{"formula": "L10 CoPd", "case": "AFM stacking of FM (100) layers", "xc": "DFT (PBE)", "density of states N(E) averaged over approximately E_F ± 0.4 eV [states/eV per atom]": 1.704, "maximum site-projected spin moment [Bohr magnetons]": 1.858, "ΔE vs. the FM-initialized calculation [meV per Co atom]": 158.0, "experiment": "Co0.5Pd0.5 (alloy, Fm-3m): ordered moment 1.97 μB (for Co, magnetic diffuse neutron scattering)"}
{"formula": "MgInS₂I", "sg": "P2/m", "xc": "PET-MAD-S 1.6 (machine-learned potential)", "enthalpy of formation [eV per atom]": -0.88}
{"formula": "Ba2TiSnO6", "sg": "P4/mmm", "case": "+1.2% uniaxial strain along [001]", "xc": "SCAN", "average electron effective mass [m_e]": 0.39}
{"formula": "K₂OsCl₄Br₂", "sg": "Imm2", "xc": "DFT (PBE)", "volume [Å³/atom]": 29.2}
{"formula": "Mo₃CrN₄", "sg": "P3̄m1", "case": "+0.8% uniaxial deformation along [11̄00]", "xc": "DFT (PBEsol)", "unit-cell parameter a [angstrom]": 2.814, "unit-cell parameter c [angstrom]": 10.98, "ρ [g/cc]": 8.777, "avg. NN distance r_NN [angstrom]": 2.107, "smallest first-neighbour distance of nitrogen [angstrom]": 2.030, "maximum distance from N to its first-shell neighbors [angstrom]": 2.158}
{"formula": "Zr₃Nb₂Cr₃N₈", "sg": "Pm", "case": "at the lattice parameters of Ti₃Nb₂Cr₃N₈", "xc": "DFT (r2SCAN)", "calculated VBM–CBM gap [eV]": 0.00}
{"formula": "S", "sg": "Pbam", "case": "+1% uniaxial deformation along [001]", "xc": "DFT (LDA)", "remark": "doubtful", "strain energy E_s [meV/atom]": 1.634}
{"formula": "W₂Mo₂S₇Se", "sg": "Pm", "case": "(001) biaxial strain, ε = -0.8%", "xc": "vdW-DF2", "remark": "doubtful", "average electron effective mass [m_e]": 0.75}